{"compound": "zinc metasilicate", "space_group": "Cm, No. 8", "method": "PBEsol", "theoretical energy gap [eV]": 1.06}
{"compound": "rock-salt SnTe", "space_group": "Fm-3m", "system": "(001) surface, 19.2 Å film", "method": "HSEsol", "remark": "doubtful: the step to a band edge, which was taken from another method's bands, may not hold here", "theoretical energy gap [eV]": 0.75, "observed": "bulk SnTe (rock salt, Fm-3m): band gap = 0.18 eV"}